Simulation summary

Ag₃Pd₃CaSr₂Ba₃ (space group No. 5) was studied in LDA, where its density of states within about 0.4 eV of the Fermi energy equals 0.514 states/eV per atom.
Within HSE06, a neutral Ir vacancy in IrGe2 (space group Fm-3m) (24-atom cell) is found to have a density of states within about 0.4 eV of the Fermi energy of 0.373 states/eV per atom.
Within LDA, a neutral Mo vacancy in V2MoMn (space group P4/mmm) (32-atom cell, from the pure elements) (remark: doubtful: it includes the strain energy of another functional's geometry) is found to have a ΔE_f of 3.36 eV.
Within rVV10, a sheet of GeTe (space group P3m1) (3 layers) is found to have an energy of cleavage of 0.49 J m⁻².
Within r2SCAN, the (010) Al₂GaAs₂Sb surface (space group No. 44) (t_film = 12.4 Å) is found to have an E_vac − E_CBM of 3.98 eV.
Within rVV10, a freestanding sheet of Pd₂MnO₆ (space group No. 162) (2 ML) is found to have an orientationally averaged effective hole mass (harmonic average) of 3.638 mₑ and a largest on-site spin moment of 2.540 μ_B.
The (001) surface of VPd (space group P4/nmm) (17.8 Å film) was studied in BEEF-vdW, where its surface energy γ equals 1.47 J m⁻².
Within vdW-DF3-opt1, the (001) BiCa₂F surface (space group No. 14) (t_film = 6.9 Å) (remark: doubtful: it includes the strain energy of another functional's geometry) is found to have a surface energy γ of 0.52 J m⁻².
Co3B (space group Pnma) was studied in r²SCAN+rVV10, where its total magnetic moment per atom equals 1.06 μB per atom. Experimentally, Co3B (Pnma) has a net moment of 0.825 μB/atom (at a low temperature, on a bulk sample).
Al₂InP₂Sb (space group No. 119) was studied in LAK, where its CBM effective mass equals 0.40 mₑ.
Within r2SCAN, SnZnCa₂ (space group No. 123) is found to have an a-axis lattice constant of 5.246 Å and a c lattice constant of 3.846 Å.
the (101̄0) SnLiS₂ surface (space group No. 166) (t_film = 8.7 Å) was studied in r2SCAN, where its mean NN distance equals 2.470 Å, its film thickness t from the outermost nuclear positions equals 9.009 Å and its minimum atomic pair distance r_min equals 2.348 Å.